Computed values

Sr2In in I4/mmm, wavelength: 555, thickness: 10 by DFT (PBEsol) => b* component in CIE L*a*b* color space 8, CIELAB chroma 11, solar absorptance αs (flat surface) 36 %, visible light transmittance of a film 10 nm thick 53 %, spectral bandwidth of optical hyperbolicity 0.00 eV, reflectance difference between polarizations at 555 nm 20 points
gadolinium trifluoride in Pmmn by DFT (r2SCAN) => formation energy per atom -4.27 eV/atom; vs measured: GdF3 (Pnma): formation enthalpy -1699 kJ/mol (298.15 K, calorimetry)